DFT results

Crystal; Symmetry; Case; Theory; Remark; Result; measured
Ca₃ZnO; Pm3̄m; -; AM05; -; frequency of the lowest Γ-point optical mode (negative values denote imaginary frequencies) 123.0 cm^-1; -
RuSbP; Pmn2₁; -; SevenNet-l3i5 (machine-learned potential); -; E_form -0.42 eV/atom; -
Co₂Cu₄AgTi; Pmm2; -; EAM (force field); -; mean atomic volume 13.2 Å³ per atom; -
Fe₅Co₆In; Immm; +1.6% biaxial strain in the (001) plane; r2SCAN meta-GGA; -; "density of states N(E) averaged over approximately EF ± 0.4 eV 0.261 states/eV per atom; spin polarization near EF 12.42 %; largest on-site spin moment 3.124 μB; energy difference ΔE with respect to the unstrained lattice 7.437 meV per atom; direction-averaged in-plane stress σip (positive for tension) 5.897 GPa"; -
silicon diphosphate (SiP₂O₇); P6₃/m; +2% biaxial strain in the (0001) plane, other dimensions held; WC; -; electron effective mass m* 0.66 m_e; -
CdN₆; P2₁/c; -; r2SCAN+D3(BJ); -; hole effective mass (harmonic mean over directions) 1.694 m_e; -
TaPt₄Se₁₀; C2/m; -; rev-vdW-DF2; -; calculated energy band gap 0.00 eV; -
SrMg₂Au₂Si₂; R3̄m; -; PET-MAD-S 1.6 (machine-learned potential); without LO-TO splitting; highest optical phonon frequency at Γ 285 cm^-1; -
Mo₂IrO₆; P3̄m1; at 10 GPa; CHGNet 0.3.0 (machine-learned potential); not the ground state; mean atomic volume 10.1 Å³ per atom; -
ilmenite-type ZnSnO3; R-3; -3% uniaxial strain along [0001]; r2SCAN meta-GGA; -; mean atomic volume 11.3 Å³ per atom; -
KTlBa₂Br₆; R3; -; DFT (PBEsol); -; calculated Eg (direct) 4.211 eV; -
B₄PAsSb₂; Pmm2; -; HSE06 hybrid DFT; -; calculated Eg (direct) 0.918 eV; -
AgAu2Al3In; Amm2; on the lattice of AgCu2Al3In; HSE06 hybrid DFT; -; calculated energy band gap 0.00 eV; -
PdHCl₆; C2/m; -; PET-MAD-S 1.6 (machine-learned potential); doubtful: it includes the strain energy of another functional's geometry; E_form -0.35 eV/atom; -
Cd₄ZnSTeSe₃; C2; +0.8% uniaxial strain along [010]; r2SCAN meta-GGA; -; "energy difference ΔE with respect to the unstrained lattice 0.156 meV per atom; tension-positive uniaxial stress 0.268 GPa"; -
PdNiPtSi2; Pmc21; +2.4% biaxial strain in the (100) plane, other dimensions held; HSE06 hybrid DFT; -; "density of states N(E) averaged over approximately EF ± 0.2 eV 0.110 states/eV per atom; energy difference ΔE with respect to the unstrained lattice 19.78 meV per atom; direction-averaged in-plane stress σip (positive for tension) 9.224 GPa"; -
ZnGa₂S₂TeSe; P1; -0.8% uniaxial strain along [001]; r2SCAN meta-GGA; -; mean atomic volume 24.1 Å³ per atom; -
CSi₄; Imm2; +3% biaxial strain in the (001) plane; GFN1-xTB (tight binding); -; calculated energy band gap 0.00 eV; Si0.8C0.2 (alloy, amorphous): band gap 2.0 eV (film, plasma-deposited from SiH4 and C2H4)
Ba₂Cu₂PAs; P6̄m2; -; PET-MAD-S 1.6 (machine-learned potential); -; K0 57 GPa; -
InBN₂; P3m1; on the lattice of GaBN2; GW (G0W0@HSE06); -; calculated Eg (direct) 3.108 eV; -
Mg₂SnTe₄; I4̄2m; -; r2SCAN meta-GGA; -; K0 22 GPa; -
C13H11Br2N2Sb; Cm; -; DFT-LDA; -; calculated Eg (direct) 1.964 eV; -
ordered Hf₀.₂₅Ti₀.₇₅O₂; Cm; -1% biaxial strain in the (001) plane; PET-OMat-S (machine-learned potential); -; "energy difference ΔE with respect to the unstrained lattice 1.879 meV per atom; direction-averaged in-plane stress σip (positive for tension) -2.424 GPa"; -
Zr3TiC2Ga2; P3m1; on the lattice of Zr3TiC2Sn2; r2SCAN meta-GGA; -; "density of states N(E) averaged over approximately EF ± 0.2 eV 0.319 states/eV per atom; polycrystalline shear modulus in the Voigt-Reuss-Hill approximation 82.92 GPa; Young's modulus E in the Hill approximation 195.0 GPa; elastic stiffness constant C11 241.1 GPa; elastic stiffness constant C12 46.49 GPa; elastic stiffness constant C13 37.88 GPa"; -
Ir₂PtNi; I4̄m2; -; DFT (PBEsol); doubtful: the average over energy may be far from the value at the Fermi level itself, and can even change the other way; density of states N(E) averaged over approximately EF ± 0.2 eV 1.151 states/eV per atom; -
As2STe2; R-3m; on the lattice of Sc2STe2; r2SCAN+rVV10; -; "average nearest-neighbor distance 2.765 Å; ⟨d⟩ from the As site to its 6 NNs 2.769 Å"; -
tin(II) selenide (SnSe); Imm2; -; rev-vdW-DF2; -; "volumetric mass density 6.009 g/cm3; average nearest-neighbor distance 2.997 Å; length of lattice vector a 4.251 Å; c-axis length 4.253 Å; ⟨d⟩ from the Se site to its 3 NNs 3.003 Å"; SnSe (orthorhombic, Pnma): density 6.18 g/cm³
TiNb₂Ge; Cmcm; -; r2SCAN meta-GGA; -; θD from the mean sound velocity 342.6 K; -
lithium hexafluorohafnate (Li₂HfF₆); P3̄1m; at 9 GPa; HSE06 hybrid DFT; -; mean atomic volume 9.9 Å³ per atom; Li2HfF6 (P-31m) at ambient pressure: volume 11.06 Å³/atom (293 K, diffraction)
ordered Hf₀.₅Ti₀.₅O₂; P4̄m2; -; SevenNet-l3i5 (machine-learned potential); -; mean atomic volume 10.7 Å³ per atom; -
W₆Mo₃Cr₃C₇N₅; P1; -; DFT (PBEsol); -; density of states N(E) averaged over approximately EF ± 0.4 eV 0.326 states/eV per atom; -
Ta₂Se; P4/nmm; -3% biaxial strain in the (001) plane; r2SCAN+D3(BJ); -; lattice strain perpendicular to the (001) planes 3.089 %; -